Calculated properties

rock-salt tin monoselenide by PBEsol => volume 26 Å³ per atom [observed: volume = 27.27 Å³/atom (diffraction)]
Ru2CuNi (No. 47), biaxial ε∥ = +1.5%, (001) plane by PBEsol => longest distance from Cu to its first shell of neighbours 2.622 Å, strain normal to the (001) plane -1.964 %